DFT results

PBE0 run on tetragonal NaInTe2 [I4/mcm], on the r2SCAN+rVV10 structure finished: calculated band gap = 2.0 eV
DFT-HSE06 run on cubic FeS2 finished: calculated band gap = 2.7 eV
DFT-HSE06 run on orthorhombic EuF3 finished: calculated band gap = 5.0 eV
r2SCANh run on AuCl3 [P21/c] finished: calculated band gap = 2.3 eV
revPBE run on Ca4PrO(BO3)3 [Cm] (remark: 4f levels left out) finished: calculated band gap = 4.4 eV
mTASK run on monoclinic RbPb2Cl5 [P21/c], on the r2SCAN+rVV10 structure finished: calculated band gap = 5.7 eV [experiment: band gap 4.83 eV (monoclinic)]
r2SCAN0 run on spinel ZnCo2O4 finished: calculated band gap = 5.4 eV [experiment: ZnCo2O4 (Fd-3m): band gap 1.3 eV (film, x-ray photoemission and absorption with optical spectroscopy)]
DFT (LDA) run on cubic NaClO3 [P213] finished: calculated band gap = 5.5 eV